* YHfSbO6 [P-31c]: PBE formation energy -2.67 eV/atom
* Pa3USb5 [P63/mcm]: r2SCAN+rVV10 volume 26.6 A^3/atom
* Fe2SiO6 [P4_2/mnm]: r2SCAN+U volume 9.3 A^3/atom
* Ga2Te2Se [Cc]: PBE theoretical bandgap energy 0.45 eV; vs observed: Ga2Te2Se (defect zincblende, vacancies without long-range order, F-43m): band gap = 1.27 eV (optical transmission and reflectance)
* Ba2FeH6 [Fm-3m]: PBE ρ 4.57 g/cm3, energy relative to competing phases -132 meV per atom, E_coh 2.95 eV/atom
* aluminum vanadate [I-4], temperature: 800: PET-MAD corrected by r2SCAN, by classical dynamics at 300 K linear thermal expansion coefficient at 300 K from molecular dynamics with a DFT-corrected potential -33.0 ppm/K
* CsKH2 [P3m1], start: HSE06: derived from G0W0@HSE06 G0W0 correction to the HSE06 band gap 1.81 eV
* CsAs2F7 [P2/c]: PBEsol net magnetization 0.00 Bohr magnetons per atom
* Y3Mn3Ga2Al [P-62m]: r2SCAN (remark: the magnetic order is undecided) net magnetization 0.51 Bohr magnetons per atom
* NdCuZnP2 [P3m1]: PBE ρ 5.89 g/cm3, energy relative to competing phases -30 meV per atom, D(E_F) 0.04 per eV per atom
* Y2SiIBr [P3m1]: r2SCAN net magnetization 0.00 Bohr magnetons per atom
* GdRhPd5Bi [P4/mmm]: r2SCAN formation energy -0.47 eV/atom
* H3AsO4 [P1], spin polarization neglected: r2SCAN+rVV10 volume 8.9 A^3/atom
* Sm3Lu3MoTe2 [Pnma]: r2SCAN (remark: 4f moments left out; the magnetic order is undecided) net magnetization 0.04 Bohr magnetons per atom
* tin tungstate [Cmc2_1]: r2SCAN ρ 7.33 g/cm3, E_coh 5.71 eV/atom
* Pd(OH)2 [P-3m1]: r2SCAN+rVV10 volume 8.8 A^3/atom
* Rb2MgFeF6 [I4/mmm]: r2SCAN net magnetization 0.00 Bohr magnetons per atom
* NiBe5 [F-43m], spin polarization neglected: r2SCAN formation energy -0.24 eV/atom
* Gd3PbN [Pm-3m]: r2SCAN shear modulus of elasticity 51.4 GPa, Young's modulus 129 GPa
* NbVO2 [R-3m]: r2SCAN shear modulus of elasticity 131 GPa, Young's modulus 329 GPa
* TlCdO2Cl [C2/m]: HSE06 formation energy -0.77 eV/atom
* Ba3Mg2(CO3)4(C2O4) [C2]: PBE0 theoretical bandgap energy 6.06 eV
* InTeCl [P21/c]: HSE06 theoretical lowest direct bandgap 2.61 eV, bandgap calculated with spin–orbit coupling (SOC) 2.39 eV
* monazite-type strontium selenate: G0W0 with the Bethe-Salpeter equation (from r2SCAN) theoretical optical band gap (G0W0-BSE) 5.96 eV, lowest direct excitonic transition energy from G₀W₀ and the Bethe–Salpeter equation 5.98 eV, theoretical electron–hole binding energy counted in the optical gap E_opt 1.42 eV